* mercuric telluride (HgTe), film with its surfaces parallel to the (110) planes, roughly 12 Å in thickness, outermost Te sites occupied by Se: SCAN electron affinity χ 4.98 eV
* FeNi3B4 [Pm, monoclinic]: PET-OMat-S (machine-learned potential) average volume per atom 8.0 Å³/atom
* copper diphosphide (CuP2) [P2_1/c, monoclinic]: DFT (PBE) unit-cell edge length a 5.827 Å, lattice parameter b 4.846 Å, unit-cell parameter c 7.569 Å, volumetric mass density 4.226 g/cc, average nearest-neighbor distance 2.236 Å, angle between the a and c axes of the conventional cell 112.6 ° [measured: a = 5.8, b = 4.806, c = 7.526 Å (X-ray diffraction, on the paper's own axes), density 4.2 g/cm³ (CuP2 type, 298 K)]
* barium diselenide (BaSe2) [C2/c, monoclinic], (010) slab, thickness t = 7.2 Å: DFT-LDA electron affinity χ 3.14 eV
* sillimanite (Al2SiO5) [Pnma], N substituting for O (next to 1 Si), 1 in 20: r2SCAN meta-GGA net spin magnetic moment per cell 1 μ_B, largest local spin magnetic moment μ_spin 0.574 μ_B
* Cd6Te5Se(10-10) surface [P31m, trigonal], thickness t = 13.9 Å: DFT (PBEsol) E_vac − E_VBM 5.37 eV
* WMo2Si6 [C222]: MACE-MPA-0 (machine-learned potential) average volume per atom 13.4 Å³/atom
* ordered Al0.5Ga1.5O3 [Cm, monoclinic]: DFT (PBE) calculated band gap 2.74 eV [measured: Al0.5Ga1.5O3 (alloy, monoclinic beta, C2/m): band gap 5.15 eV (film, XPS energy loss onset)]
* fcc copper(110) surface, thickness t = 5.1 Å: DFT (PBEsol) near-Fermi-level density of states (DOS, window half-width ≈ 0.2 eV) 0.351 states/eV per atom
* alpha-LiSiNO(100) surface, thickness t = 13.0 Å: HSE06@PBE electron affinity χ 1.89 eV
* KMgP [P4/nmm, tetragonal], neutral potassium-site vacancy (V(K)), pure-element reservoirs, 24-atom supercell: DFT (PBEsol) formation energy 1.98 eV
* HfSnO4 [I4_1/amd, tetragonal]: HSE06@PBE calculated band gap 4.06 eV
* WTeS [C2/m], sheet, 1 layer: PBE+D3(BJ) average nearest-neighbor distance 2.507 Å, height difference Δz between the highest and lowest atoms 3.914 Å, unit-cell edge length a 3.328 Å, lattice parameter b 5.684 Å
* AuAg, film with its surfaces parallel to the (11-20) planes, parent-cubic {110} orientation, with a thickness of about 9 Å: DFT (PBE) unit-cell edge length a 5.064 Å, lattice parameter b 5.109 Å, average nearest-neighbor distance 2.844 Å, height difference Δz between the highest and lowest atoms 7.282 Å
* HfZrGeTiO8 [I-4, tetragonal]: DFT (PBEsol) heat of formation -3.00 eV per atom
* ordered In0.75Ga0.25P [Amm2, orthorhombic]: HSE06 hybrid DFT calculated largest energy gap near the Fermi level 1.418 eV, calculated energy gap between occupied and unoccupied states 1.418 eV [measured: In0.75Ga0.25P (P63mc): band gap 1.6 eV (nanostructure, 10 K, photoluminescence assigned to band-to-band emission)]
* β-FeB [Pnma], (001) surface, 8.0 Å film: DFT (PBEsol) calculated band gap 0.00 eV [measured: bulk FeB (Pnma): band gap 0 eV (a metal, no gap)]
* Cd2ZnTe3(010) surface [Imm2, orthorhombic], thickness t = 20.2 Å: HSE06@PBE calculated direct gap E_g,dir 1.902 eV
* alpha-germanium monoselenide, isolated sheet, N = 4 layers: DFT-LDA electron affinity χ 4.03 eV [measured: GeSe (Pnma): electron affinity 4.27 eV (ionisation energy less the band gap)]
* ordered In0.625Ga0.375N [P-4, tetragonal], neutral hydrogen in an interstitial position (H(i)), pure-element reservoirs, 32-atom supercell: PBE+D3 (remark: doubtful: it includes the strain energy of another functional's geometry) formation energy 0.94 eV
* hcp zinc: PBE+D3(BJ) near-Fermi-level density of states (DOS, window half-width ≈ 0.2 eV) 0.188 states/eV per atom, average electron speed at the Fermi level 14.76 10⁵ m/s
* YScTa2O8 [P2], neutral Y-on-Ta antisite (site 2 of 2), 24-atom cell, from the pure elements: vdW-DF-cx (remark: doubtful: it includes the strain energy of another functional's geometry) formation energy 4.10 eV
* MnCr2S4 [I41/amd], Bi substituting for Mn, 1 in 4: DFT-LDA (remark: doubtful: the moment doesn't fit the electron count, so bands are partly filled on this k-mesh) calculated energy gap between occupied and unoccupied states 0.000 eV
* GeSb2Se2Te2 [R3m], Al substituting for Ge, 1 in 4: rev-vdW-DF2 unit-cell edge length a 4.159 Å, unit-cell parameter c 39.63 Å, average of the 6 shortest interatomic distances from the doping site 2.854 Å, change in average atomic volume -0.781 %